compound; symmetry; measured; functional; remark; V/N [Å3/atom]
Ir₂BiAsS₂; P2₁; -; HSE06; -; 17.8
Ru₅Pt; P6̄m2; -; PET-OMAD-S (machine-learned potential); -; 13.6
Sc₅ZrAu₄; P4/mmm; -; r2SCAN+D3(BJ); -; 19.9
Ba₃Lu₄O₉; R32; Ba3Lu4O9 (R3): volume = 16.24 Å³/atom (diffraction); HSE06; -; 16.4
ZrTi₂Mn; P4/mmm; -; r2SCAN; -; 16.6
Sb₄As₂S₃; C2/m; -; r2SCAN; doubtful: it relaxed to a cell whose proportions differ from the given one's by over 8%; 27.1
U₂Ir₂Sn; P4/mbm; -; MACE-MPA-0 (machine-learned potential); -; 20.9
NbCr₂Se₆; C2/m; -; rVV10; -; 21.7
PdNi₅Te₃Se₅; Cm; -; MACE-MPA-0 (machine-learned potential); -; 19.9
Zr₂CoNiPd₂Ge₃; Amm2; -; PET-OMat-S (machine-learned potential); -; 15.8
SrCaPd₂Ag₂; Imm2; -; PET-OMat-S (machine-learned potential); -; 21.6
SrCaAg; P-1; -; PET-OMat-S (machine-learned potential); -; 35.6